Simulation summary

With PBEsol, we obtain for face-centered cubic Pt an elastic constant C44 of 81.07 GPa, a Poisson's ratio (Hill average) of 0.391, a longitudinal speed of sound in a polycrystal of 4.207 km/s, a transverse speed of sound in a polycrystal of 1.780 km/s and an elastic Debye temperature of 243.0 K. As measured, it has a C44 of 76.5 GPa (fcc), a Poisson's ratio of 0.39 (298 K), a longitudinal speed of sound of 4080 m/s (fcc, 293 K), a transverse speed of sound of 1700 m/s (298 K, approximate typical value) and a Debye temperature of 230 K (fcc).
Calculations on GaBN2 [P3m1] with PET-OMat-S (machine-learned potential) yield an elastic constant C44 of 124.2 GPa, a Poisson's ratio (Hill average) of 0.278, a Vickers hardness (empirical estimate) of 17.93 GPa, a longitudinal speed of sound in a polycrystal of 8.687 km/s, a transverse speed of sound in a polycrystal of 4.817 km/s and an elastic Debye temperature of 773.6 K.